Al4 Ba1 Se7 (space group No. 7) was studied in r2SCAN meta-GGA, where its formation energy equals -1.30 eV/atom.
Within HISS, B1 AgF (at the r2SCAN geometry) is found to have a computed least direct gap of 4.06 eV. In the lab, it shows a smallest direct gap of 4.63 eV (single crystal, direct transition at zone centre).
Gd1 S3 Sc1 (space group No. 62) was studied in GGA-PBE, where its formation energy equals -2.01 eV/atom.
B1 SrS was studied in SCAN, where its TO phonon at Γ equals 194 cm⁻¹. When it is measured, the zone-centre TO phonon is 194 cm⁻¹ (NaCl type).
Within revPBE+D3, As1 Na1 S2 (space group No. 14) is found to have a lattice constant a of 5.686 Å, a lattice constant b of 10.899 Å, a lattice constant c of 5.490 Å and a cell angle β of 94.45 degrees.
Er1 O4 P1 (space group No. 141) was studied in DFT-LDA, where its lattice constant a equals 6.749 Å and its lattice constant c equals 5.909 Å. Experiment gives it a = 6.851, c = 5.997 Å (diffraction).
Within MS2, MoSi2-type OsAl₂ is found to have a computed least direct gap of 1.33 eV.
Within AM05, C11b WSi₂ is found to have a lattice constant a of 3.193 Å and a lattice constant c of 7.805 Å. As measured, it has a = 3.211 Å (tetragonal).
Within r2SCAN-L, zinc-blende GaP is found to have a formation energy of -0.49 eV/atom. Experimentally, GaP (F-43m) has a formation enthalpy of -24.9 kcal/mol (sphalerite, 298 K, from cell with black phosphorus, emf).
Within RPBE, cubic AlP is found to have an elastic constant C33 of 122 GPa, an elastic constant C44 of 60.0 GPa and an elastic constant C66 of 60.0 GPa.
Ba1 F4 Fe1 (space group No. 36) was studied in PBE0 (remark: in its own antiferromagnetic order), where its net magnetic moment equals 0.00 μB/atom.
Within r2SCAN-L, Mo2 S3 (space group No. 11) is found to have a formation energy of -0.80 eV/atom. Measurements on Mo2 S3 (P21/m) find a formation enthalpy of -406.87 kJ/mol (298 K).